{"compound": "AlWMo2", "space_group": "P2/m", "system": "-0.8% biaxial strain in the (100) plane", "method": "SCAN", "density of states N(E) averaged over approximately E_F ± 0.2 eV [states/eV per atom]": 0.637, "average Fermi velocity [10⁵ m/s]": 4.408}
{"compound": "HfSSe", "space_group": "P-6m2", "method": "PBE+D3(BJ)", "remark": "doubtful", "density of states N(E) averaged over approximately E_F ± 0.2 eV [states/eV per atom]": 0.150}
{"compound": "CaMg2Sb2", "space_group": "P-3m1, no. 164", "method": "DFT (LDA)", "atomic volume [Å³ per atom]": 27.0, "lab value": "volume = 28.51 Å³/atom (diffraction)"}
{"compound": "CoCuIn2", "space_group": "P4/mmm, no. 123", "method": "DFT (r2SCAN)", "remark": "not the ground state", "density of states N(E) averaged over approximately E_F ± 0.2 eV [states/eV per atom]": 0.343, "average Fermi velocity [10⁵ m/s]": 6.473, "spin polarization near E_F [%]": -27.69, "largest on-site spin moment [μB]": 0.947}
{"compound": "B1 ZrN", "method": "DFT (PBEsol)", "formation enthalpy [eV per atom]": -1.93, "lab value": "formation enthalpy = -1.89 eV/atom (298 K)"}
{"compound": "ordered Mn3Ga0.5Al0.5", "space_group": "Cmmm, no. 65", "method": "DFT (PBEsol)", "maximum first-shell Ga–neighbour separation r_max [Å]": 2.636}
{"compound": "Ni2Ge", "space_group": "Pnma, no. 62", "method": "DFT (PBE)", "density of states N(E) averaged over approximately E_F ± 0.4 eV [states/eV per atom]": 0.466}
{"compound": "ordered SrZr0.5Ti0.5O3", "space_group": "I4/m, no. 87", "method": "DFT (PBE)", "atomic volume [Å³ per atom]": 13.2}
{"compound": "TiNbSi2", "space_group": "Immm, no. 71", "method": "PET-MAD-S 1.6 (machine-learned potential)", "formation enthalpy [eV per atom]": -0.43}
{"compound": "CaMnO3", "space_group": "I4/mcm, no. 140", "method": "DFT (PBE)", "remark": "doubtful", "electron effective mass [mₑ]": 0.37}
{"compound": "AgIn2N", "space_group": "P4/mmm, no. 123", "method": "SevenNet-0 (machine-learned potential)", "atomic volume [Å³ per atom]": 24.3}
{"compound": "Mg2CdSnO4", "space_group": "Pmm2, no. 25", "method": "rev-vdW-DF2", "lattice parameter a [Å]": 5.662, "b-axis length [Å]": 5.693, "lattice parameter c [Å]": 4.134, "theoretical density [g cm⁻³]": 4.282, "mean NN distance [Å]": 2.053}